Fe3B7O14 (#9)
functional: r2SCAN+U
remark: without LO-TO splitting
top zone-centre optical mode: 1404 cm-1

bismuth manganese indium sulfide BiMnIn2S6 (#2)
functional: r2SCAN
remark: without LO-TO splitting
top zone-centre optical mode: 345 cm-1

tetragonal CsAuI3 perovskite (#139)
functional: r2SCAN+rVV10
remark: without LO-TO splitting
top zone-centre optical mode: 191 cm-1

strontium gallium oxide Sr3Ga2O6 (#139)
functional: r2SCAN
remark: without LO-TO splitting
top zone-centre optical mode: 652 cm-1

Nb2RuPdSn2 (I-42d)
functional: r2SCAN
remark: without LO-TO splitting
top zone-centre optical mode: 232 cm-1

MnRhTeO6 (P-31c)
functional: r2SCAN+U
remark: without LO-TO splitting
top zone-centre optical mode: 652 cm-1

Sr2CrNbO6 (C2/m)
functional: r2SCAN+U
remark: without LO-TO splitting
top zone-centre optical mode: 830 cm-1

Ba2ScGaSe5 (Cmc21)
functional: r2SCAN+rVV10
remark: without LO-TO splitting
top zone-centre optical mode: 290 cm-1

Na(C2H5O2N)(NO3) (#9)
functional: r2SCAN
remark: without LO-TO splitting
top zone-centre optical mode: 3423 cm-1

double perovskite Cs2NaCeCl6
functional: r2SCAN+U
remark: has imaginary modes; without LO-TO splitting
top zone-centre optical mode: 278 cm-1

wurtzite CdO
functional: r2SCAN
remark: without LO-TO splitting
top zone-centre optical mode: 436 cm-1
measured: CdO (rocksalt, Fm-3m): highest zone-centre phonon 262 cm⁻¹ (infrared measurements)

La3BO3N2 (#62)
functional: r2SCAN
remark: without LO-TO splitting
top zone-centre optical mode: 1189 cm-1